DFT results

ZnCd2Ag4Pd (R-3m, rhombohedral)
functional: MACE-MPA-0 (machine-learned potential)
cell volume per atom: 17.9 Å3/atom

Sb (Im-3m)
functional: DFT (PBEsol)
cell volume per atom: 25.9 Å3/atom
experiment: Sb (R-3m): volume 30.14 Å³/atom (diffraction)

SnPbS2 (R-3m, rhombohedral)
functional: MACE-MPA-0 (machine-learned potential)
cell volume per atom: 26.2 Å3/atom

CrNiSb (P-62m), +0.5% biaxial strain in the (0001) plane
functional: DFT (PBEsol)
cell volume per atom: 15.5 Å3/atom

InNiAu2 (Pmmm, orthorhombic)
functional: rev-vdW-DF2
cell volume per atom: 16.6 Å3/atom

ordered HgSe0.8Te0.2 (I-4m2, tetragonal)
functional: r2SCAN meta-GGA
cell volume per atom: 30.8 Å3/atom

ordered SnS0.25Se0.75 (P4/mmm, tetragonal)
functional: PET-OMat-S (machine-learned potential)
cell volume per atom: 27.1 Å3/atom

Pb2BiLiO6 (P4/mmm, tetragonal)
functional: r2SCAN meta-GGA
cell volume per atom: 14.7 Å3/atom

Nb2TaC3 (P-6m2, hexagonal)
functional: SevenNet-l3i5 (machine-learned potential)
cell volume per atom: 13.3 Å3/atom

Ni2PtCo2 (R-3m, rhombohedral), (0001) in-plane biaxial strain of -0.8%
functional: PET-OMat-S (machine-learned potential)
cell volume per atom: 12.0 Å3/atom

NaCl-type CeSb, (001) in-plane biaxial strain of +2%
functional: TPSS
cell volume per atom: 33.1 Å3/atom

Y2TaNbO8 (C2)
functional: r2SCAN meta-GGA
cell volume per atom: 12.3 Å3/atom